{"compound": "GaAl4N2P3", "space_group": "I-4m2", "system": "+0.5% strain applied along the [001] axis", "method": "hybrid DFT (HSE06)", "V/N [Å^3/atom]": 15.7}
{"compound": "NOF", "space_group": "P2_12_12_1", "method": "rVV10", "remark": "doubtful", "V/N [Å^3/atom]": 13.5}
{"compound": "Ba2RuN2", "space_group": "I4/mmm", "method": "PET-OMat-S (machine-learned potential)", "V/N [Å^3/atom]": 23.2}
{"compound": "NbMoSe4", "space_group": "P-3m1", "method": "r²SCAN+rVV10", "V/N [Å^3/atom]": 21.5}
{"compound": "NaIn4I5", "space_group": "R-3m", "system": "+3.6% equibiaxial strain in (0001)", "method": "DFT (r2SCAN)", "V/N [Å^3/atom]": 41.7}
{"compound": "Cu2InBi", "space_group": "Pmm2", "method": "hybrid DFT (HSE06)", "V/N [Å^3/atom]": 20.4}
{"compound": "Ta8SeS3", "space_group": "I4mm", "system": "at 3 GPa", "method": "rev-vdW-DF2", "V/N [Å^3/atom]": 16.9}
{"compound": "Ti2AlC MAX phase", "system": "+1.5% equibiaxial strain in (10-10)", "method": "SevenNet-l3i5 (machine-learned potential)", "V/N [Å^3/atom]": 14.3}
{"compound": "HfPtGe", "space_group": "Pnma", "system": "+1% equibiaxial strain in (010)", "method": "hybrid DFT (HSE06)", "V/N [Å^3/atom]": 17.0}
{"compound": "Fe6CoSi7", "space_group": "P4/mmm", "method": "PET-OMat-S (machine-learned potential)", "V/N [Å^3/atom]": 10.5}
{"compound": "NiAgIn4", "space_group": "P4/mmm", "method": "SevenNet-l3i5 (machine-learned potential)", "V/N [Å^3/atom]": 22.9}
{"compound": "CaF2", "space_group": "Fm-3m", "system": "-1.5% biaxial strain in the (110) plane", "method": "DFT (LDA)", "V/N [Å^3/atom]": 12.7, "measured": "unstrained CaF2 (Fm-3m): volume 13.59 Å³/atom (diffraction)"}
{"compound": "ordered Hf0.25Ti0.75Se2", "space_group": "C2/m", "method": "DFT (PBEsol)", "V/N [Å^3/atom]": 21.6}
{"compound": "HfNbTe4", "space_group": "P-3m1", "method": "r²SCAN+rVV10", "V/N [Å^3/atom]": 28.8}
{"compound": "Cs2UCl6", "space_group": "P-3m1", "method": "PBEsol+U", "V/N [Å^3/atom]": 32.2, "measured": "volume 32.61 Å³/atom (diffraction)"}
{"compound": "V8Ta", "space_group": "I4/mmm", "system": "+0.75% equibiaxial strain in (001)", "method": "MACE-MPA-0 (machine-learned potential)", "V/N [Å^3/atom]": 14.0}
{"compound": "Nb2Ru5Al", "space_group": "Pmmm", "method": "PET-OMat-S (machine-learned potential)", "V/N [Å^3/atom]": 15.0}
{"compound": "GeI3", "space_group": "R-3", "method": "rev-vdW-DF2", "V/N [Å^3/atom]": 41.8}
{"compound": "MgCePt2P2", "space_group": "P-3m1", "method": "DFT (PBEsol)", "V/N [Å^3/atom]": 17.6}
{"compound": "C20H20S2", "space_group": "P-1", "system": "under 2 GPa pressure", "method": "rVV10", "V/N [Å^3/atom]": 8.3, "measured": "C20H20S2 (P-1) at ambient pressure: volume 10.03 Å³/atom (300 K, diffraction)"}
{"compound": "Ni2PtSi", "space_group": "Pmma", "method": "DFT (PBEsol)", "remark": "doubtful: the cell's symmetry or starting geometry may have kept it from a lower structure", "V/N [Å^3/atom]": 11.8}
{"compound": "AgInTeSe", "space_group": "Pc", "system": "ordering with P1 symmetry, 50% of pairs unlike", "method": "DFT (r2SCAN)", "V/N [Å^3/atom]": 31.0}
{"compound": "YNbN2", "space_group": "P3m1", "system": "ordering with P3m1 symmetry, 12% of pairs unlike", "method": "DFT (r2SCAN)", "V/N [Å^3/atom]": 12.4}
{"compound": "Ga4BP5", "space_group": "R3m", "method": "hybrid DFT (HSE06)", "V/N [Å^3/atom]": 18.6}